Calculated properties

Q: What does r²SCAN give for trigonal Mg2Ti4CN (P-3m1)?
A: The cell volume per atom is 15 Å³ per atom.

Task: estimate the GGA-PBEsol result for tetragonal VMoO5 (P4/n) (remark: doubtful).
Answer: total magnetic moment per atom 0.1 μ_B/atom

Q: What does LDA give for a Cd substitutional on Ag in monoclinic RhAgTe4 (P2/m) (1 in 4) (remark: doubtful: it includes the strain energy of another functional's geometry)?
A: The energy of substitution is -0.3 eV.

Q: What does HISS give for the (010) surface of orthorhombic VPd5 (Cmmm) (11.4 Å film)?
A: The work function Φ is 4.9 eV.

Task: estimate the LDA result for a Hf substitutional on Mo in Chevrel-phase Mo3Te4 (1 in 12).
Answer: calculated gap between the highest occupied and lowest unoccupied levels 0.000 eV

Task: estimate the HSE result for tetragonal YFe2CoC (P4/mmm).
Answer: total magnetic moment per atom 1.2 μ_B/atom

Q: What does vdW-DF-cx give for Pd2Sn3 (P63/mmc)?
A: The density of electronic states g(E) within roughly 0.4 eV on either side of the Fermi level is 0.352 states/eV per atom.

Q: What does optB86b-vdW give for a B substitutional on N (next to 6 Ta) in trigonal Ta2NbCN2 (P3m1) (1 in 8)?
A: The density of electronic states g(E) within roughly 0.4 eV on either side of the Fermi level is 0.519 states/eV per atom.

Task: estimate the HSE result for the (110) surface of monoclinic SrMg2Bi2 (C2/m) (9.0 Å film).
Answer: calculated E_g^dir 1.227 eV

Q: What does GGA-PBEsol give for tetragonal BaMgBiH (P4/nmm)?
A: The cell volume per atom is 25 Å³ per atom.

Q: What does HSE12s give for a neutral C vacancy in Ti3Hf2C2N3 (R-3m) (40-atom cell)?
A: The density of electronic states g(E) within roughly 0.4 eV on either side of the Fermi level is 0.271 states/eV per atom.

Q: What does GGA-PBEsol give for the (001) surface of monoclinic Au3Cu2 (C2/m) (4.5 Å film)?
A: The calculated band gap E_g is 0.0 eV.

Task: estimate the GGA-PBEsol result for an Y substitutional on Sc in a sheet of ScInS3 (1 in 4) (remark: doubtful).
Answer: electron affinity 4.6 eV

Q: What does r²SCAN give for a Pb substitutional on Ga (site 1 of 3) in orthorhombic La2Pt3InGa4 (C222) (1 in 12)?
A: The density of electronic states g(E) within roughly 0.4 eV on either side of the Fermi level is 0.493 states/eV per atom.

Q: What does SevenNet-l3i5 (machine-learned potential) give for trigonal Ti3Cu4Al2 (P-3m1) (remark: without LO-TO splitting)?
A: The maximum zone-center phonon frequency (no LO-TO splitting) is 306 1/cm.

In experiments on SrNb2O6 (P21/c), the volume is 13.18 Å³/atom (diffraction).
Q: What does r²SCAN give for monoclinic SrNb2O6 (C2/m)?
A: The cell volume per atom is 15 Å³ per atom.

Q: What does TASK give for a Ti substitutional on Sc in rhombohedral Sc6TeO12 (R-3) (1 in 12)?
A: The total magnetization of the cell is 1 Bohr magnetons and the maximum spin magnetic moment on a single atom is 0.245 Bohr magnetons.

Q: What does GGA-PBEsol give for a neutral N vacancy (next to 1 In and 5 Sc) in Sc5In3N8 (Cmmm) (32-atom cell, from the pure elements)?
A: The formation energy is 3.1 eV.

Q: What does HISS give for cubic NbNi5 (F-43m)?
A: The density of electronic states g(E) within roughly 0.4 eV on either side of the Fermi level is 0.423 states/eV per atom.

Q: What does r2SCAN+D3(BJ) give for the (0001) surface of hexagonal Au2In3 (P63/mmc) (19.9 Å film) (remark: doubtful: it includes the strain energy of another functional's geometry)?
A: The specific surface energy is 0.9 J/m2.

Task: estimate the GGA-PBEsol result for a (10-10)-oriented slab of YZn2Ga (about 7 Å thick (on the ordered crystal's own axes), with La for the outermost Y).
Answer: density of electronic states g(E) within roughly 0.2 eV on either side of the Fermi level 0.543 states/eV per atom

Task: estimate the GGA-PBEsol result for a two-dimensional crystal of NbOBr2.
Answer: ionization energy 5.6 eV

Task: estimate the MS-PBEl result for a neutral Sr antisite on the Pt site in tetragonal SrPt2Cd4 (P42/mnm) (28-atom cell, from the pure elements) (remark: doubtful: it includes the strain energy of another functional's geometry).
Answer: formation energy 2.2 eV

Task: estimate the HSE result for the (100) surface of TiCoSn (Pnma) (12.4 Å film) (remark: doubtful: it includes the strain energy of another functional's geometry).
Answer: specific surface energy 1.7 J/m2

Q: What does GGA-PBEsol give for a (010) film of La6Ag5Al (about 8 Å thick ({110} on the underlying cubic axes), with Zn for the outermost Ag)?
A: The calculated band gap E_g is 0.0 eV.

Q: What does r²SCAN give for the (11-20) surface of CdGeTeO6 (P312) (10.1 Å film)?
A: The average nearest-neighbor distance is 1.897 Å, the distance between the top and bottom atomic planes of the slab is 9.617 Å and the shortest interatomic distance is 1.702 Å.

Task: estimate the r²SCAN result for a neutral Sn vacancy (next to 2 Ge and 2 Sn) in monoclinic Sn3Ge7Si2 (C2) (36-atom cell).
Answer: density of electronic states g(E) within roughly 0.4 eV on either side of the Fermi level 0.130 states/eV per atom

In experiments on undoped LaAlO3 (perovskite, R-3c), the band gap is 5.6 eV.
Task: estimate the HSE result for Hf substituting for Al in rhombohedral LaAlO3 (R-3c) (1 in 8).
Answer: calculated largest E_g near the Fermi energy 5.290 eV and calculated gap between the highest occupied and lowest unoccupied levels 0.000 eV

Q: What does r2SCAN-L give for monoclinic Mg3Ir2Cu (C2/m)?
A: The density of electronic states g(E) within roughly 0.4 eV on either side of the Fermi level is 0.286 states/eV per atom.

Q: What does GGA-PBEsol give for the (100) surface of CaIn3Bi2 (C2/c) (10.6 Å film)?
A: The specific surface energy is 0.5 J/m2.

Q: What does HSE give for cubic TiNb3 (Fm-3m) (remark: doubtful: it includes the strain energy of another functional's geometry)?
A: The formation enthalpy is 0.1 eV atom⁻¹.

Q: What does PET-OMat-S+D3(BJ) (machine-learned potential) give for triclinic VSe2N3Cl2 (P-1)?
A: The polycrystalline shear modulus in the Voigt-Reuss-Hill approximation is 11.74 GPa, the Hill-averaged Young's modulus is 28.90 GPa, the max. Γ phonon freq. (computed cell) is 972.7 1/cm and the polycrystalline Poisson's ratio ν (Hill average) is 0.231.